Calculated properties

DFT (LDA) run on CrIr3 [Pm-3m] finished: magnetization M = 0.26 Bohr magnetons per atom
WC run on VSnSe4, sheet, +2% uniaxial strain in its plane, at right angles to a shortest lattice vector, other dimensions held finished: D(E) averaged from about 0.2 eV below to about 0.2 eV above E_F = 0.461 states/eV per atom
DFT-PBEsol run on Cd3B2Ge3C2 [P-6m2, hexagonal] finished: volume = 15.3 Å³ per atom
REBO (force field) run on MoS2, sheet, -0.8% biaxial strain in its plane (remark: without LO-TO splitting) finished: maximum zone-center phonon frequency (no LO-TO splitting) = 504 cm-1
RPBE run on Ni [Fm-3m] finished: magnetization M = 0.61 Bohr magnetons per atom; vs experiment: saturation moment per atom 0.61 μB (fcc, 298 K)
DFT-PBEsol run on ordered AlAs0.5Sb0.5 [R3m, rhombohedral] finished: harmonic average of the effective mass of holes over crystal directions = 0.191 m₀, Voigt–Reuss–Hill shear modulus = 32.86 GPa, Hill Young's modulus E_H = 83.52 GPa, c11 = 109.4 GPa, c12 = 37.86 GPa
DFT-PBEsol run on rocksalt AgF (remark: doubtful) finished: D(E) averaged from about 0.2 eV below to about 0.2 eV above E_F = 0.218 states/eV per atom
HSE06@PBE run on Bi5SbSe4Te5 [Cm, monoclinic] finished: computed minimum direct band gap = 0.275 eV
DFT-PBE run on body-centered cubic Ta, at a pressure of 10 GPa finished: volume = 17.4 Å³ per atom; vs experiment: Ta (Im-3m) at ambient pressure: volume 18.06 Å³/atom (diffraction)
rev-vdW-DF2 run on silver tantalum niobium oxide Ag2TaNbO6 [R3, rhombohedral], (0001)-plane biaxial strain: +1% finished: strain energy = 1.804 meV per atom, average in-plane stress (tensile positive) = 2.321 GPa
DFT-PBEsol run on NaGa4 intermetallic [I4/mmm, tetragonal], uniaxial [001] strain of +0.5% (remark: without LO-TO splitting) finished: maximum zone-center phonon frequency (no LO-TO splitting) = 245 cm-1
GFN1-xTB (tight binding) run on ordered MoS1.25Se0.75 [P3m1, trigonal], (0001)-plane biaxial strain: +1% (remark: doubtful: it relaxed to a cell whose proportions differ from the given one's by over 8%) finished: electron effective mass m* = 0.80 m₀
DFT (r2SCAN) run on ordered W0.5Mo0.5N [Cc, monoclinic] finished: D(E) averaged from about 0.4 eV below to about 0.4 eV above E_F = 0.316 states/eV per atom
rev-vdW-DF2 run on lead germanide Pb5Ge11 [P3m1, trigonal], (0001)-plane biaxial strain: +3% finished: D(E) averaged from about 0.4 eV below to about 0.4 eV above E_F = 0.228 states/eV per atom
DFT-PBE run on Pb8S6SeTe [R-3m, rhombohedral], uniaxial [0001] strain of -1% finished: lattice constant a = 4.328 Å, c = 83.75 Å, D_calc = 7.541 g cm⁻³, mean NN distance = 3.029 Å, shortest bond length from S to its first coordination sphere = 3.003 Å, longest S–neighbour distance in the first coordination sphere = 3.017 Å
DFT (r2SCAN) run on cobalt nickel silicide CoNi3Si8 [P4/mmm, tetragonal] finished: computed E_g = 0.00 eV
MACE-MPA-0 (machine-learned potential) run on CuGeAs [F-43m, cubic] (remark: without LO-TO splitting) finished: maximum zone-center phonon frequency (no LO-TO splitting) = 124 cm-1
PET-OMat-S (machine-learned potential) run on lithium aluminum sulfide LiAlS2 [P3m1, trigonal], (0001)-plane biaxial strain: -1.5% finished: volume = 19.7 Å³ per atom
DFT (LDA) run on Re2Mo2S7Se [P3m1, trigonal] finished: D(E) averaged from about 0.4 eV below to about 0.4 eV above E_F = 0.394 states/eV per atom
PBE+U run on barium manganese molybdenum oxide Ba2MnMoO6 [Fm-3m, cubic], (001)-plane biaxial strain: +4.5% finished: magnetization M = 0.50 Bohr magnetons per atom
DFT (LDA) run on Sn5S2Se2Te [Imm2, orthorhombic], (010)-plane biaxial strain: -0.75% finished: volume = 25.4 Å³ per atom
SevenNet-0 (machine-learned potential) run on CaSnO2S [P4/mmm] finished: lowest optical-branch frequency at the BZ center (negative for an imaginary mode) = -214.5 cm-1
DFT (r2SCAN) run on MgZn7S6Se2 [P3m1], +1.5% biaxial strain in the (0001) plane finished: harmonic average of the effective mass of holes over crystal directions = 0.463 m₀, strain energy = 3.926 meV per atom, average in-plane stress (tensile positive) = 2.087 GPa
DFT (LDA) run on rhombohedral LaAlO3 [R-3c], +1% biaxial strain in the (0001) plane finished: computed E_g = 3.99 eV; vs experiment: unstrained LaAlO3 (perovskite, R-3c): band gap 5.6 eV